Th5Sn4 (P63/mcm): calculated and measured properties

Volume
- calculated, r2SCAN+rVV10: 29.52 Å³/atom
- calculated, PBE: 29.86 Å³/atom
- calculated, r2SCAN: 29.92 Å³/atom
- measured: 28.83 Å³/atom (diffraction)